## dolomite-type BaB2TiO6 [R-3], neutral B vacancy, 30-atom cell, from the pure elements
PBEsol results
defect formation enthalpy ΔHf: 10.28 eV

## Zr₂TiSi₃O₁₂ [P2, monoclinic]
MACE-MPA-0 (machine-learned potential) results
cell volume per atom: 16.3 Å^3/atom

## TaWGe₂Si₂ [C2/m, monoclinic], (100) face, d_slab = 12.3 Å
PBE results
average DOS within approximately ±0.2 eV of the Fermi level: 0.561 states/eV per atom

## Ga₂NAs [P3m1, trigonal], (11-20) face, d_slab = 3.6 Å
PBEsol+D3(BJ) results
remark: doubtful: it includes the strain energy of another functional's geometry
surface energy: 0.67 J/m^2

## CrWN₂ [Pmm2, orthorhombic]
r2SCAN results
average DOS within approximately ±0.4 eV of the Fermi level: 0.629 states/eV per atom

## diarsenic tritelluride (As₂Te₃), two-dimensional structure
PBE+D3(BJ) results
electron affinity (EA): 3.39 eV

## LaI [P63/mmc], (11-20) surface, 8.0 Å film
r2SCAN+rVV10 results
average DOS within approximately ±0.2 eV of the Fermi level: 0.830 states/eV per atom

## lutetium disilicate (Lu₂Si₂O₇) [C2/m, monoclinic], (110) face, d_slab = 15.8 Å
PBE results
electron affinity (EA): 2.39 eV

## germanium monophosphide (GeP), neutral vacant Ge site (site 2 of 3) in a sheet, 36-atom supercell
PBEsol results
remark: doubtful
vacuum work function: 5.32 eV

## In₃P₂Sb [P3m1, trigonal], (11-20) face, d_slab = 6.5 Å
LDA results
valence band maximum below the vacuum level: 5.12 eV

## Ta2C [P-31m]
LDA results
average DOS within approximately ±0.4 eV of the Fermi level: 0.383 states/eV per atom

## PdAuSn₈ [C222, orthorhombic], (100) face, d_slab = 13.2 Å
r2SCAN results
vacuum work function: 4.32 eV

## Ni₈As₆BiSb [Fmm2, orthorhombic]
revTPSS results
average DOS within approximately ±0.4 eV of the Fermi level: 0.599 states/eV per atom

## wurtzite aluminum monophosphide, (10-10) face, d_slab = 13.4 Å
HSE06@PBE results
computed band gap: 2.49 eV
experiment: bulk AlP (F-43m): band gap 2.5 eV (0 K)

## Sr₂ZrTiO₆ [Fm-3m, cubic]
SevenNet-l3i5+D3(BJ) (machine-learned potential) results
cell volume per atom: 13.2 Å^3/atom

## orthorhombic stannous sulfide [Pnma, orthorhombic]
rev-vdW-DF2 results
lattice parameter along the a axis: 11.31 angstrom
unit-cell edge length b: 4.024 angstrom
c-axis length: 4.317 angstrom
theoretical density: 5.096 g cm⁻³
⟨dNN⟩: 2.651 angstrom
mean interlayer spacing ⟨d⟩: 5.657 angstrom
experiment: a = 11.201, b = 3.988, c = 4.332 Å (powder XRD, on the paper's own axes), density 5.08 g/cm³ (288 to 298 K)

## InGaAsBi [R3m, rhombohedral], Zn substituting for In, sublattice concentration 1/7
PBE results
remark: doubtful: it includes the strain energy of another functional's geometry
ΔE_sub: 0.18 eV

## Li₃Mg₂ [C2/m, monoclinic], (100) face, d_slab = 14.4 Å
PBE results
remark: doubtful
average DOS within approximately ±0.2 eV of the Fermi level: 0.476 states/eV per atom

## zinc monoxide (ZnO), (10-10) face, d_slab = 11.2 Å
LDA results
valence band maximum below the vacuum level: 6.20 eV
experiment: ionisation energy 7.82 eV ((10-10) face)

## Ba₅Si₃ [P4/ncc, tetragonal], La substituting for Ba (13-fold site), sublattice concentration 1/20
vdW-DF-cx results
average DOS within approximately ±0.4 eV of the Fermi level: 0.594 states/eV per atom

## zinc metasilicate (ZnSiO₃) [C2/m, monoclinic], neutral H interstitial, 30-atom supercell, elemental reference states
PBE results
defect formation enthalpy ΔHf: 1.88 eV

## rutile-type tungsten(IV) oxide, (001) face, d_slab = 4.0 Å
PBEsol results
surface energy: 1.99 J/m^2

## SiCO₄ [C222₁, orthorhombic], (110) face, d_slab = 4.4 Å
PBE0@PBE results
electron affinity (EA): 1.29 eV

## In₂GaAsP₂ [Cc, monoclinic], (010) face, d_slab = 12.3 Å
PBEsol results
surface energy: 0.67 J/m^2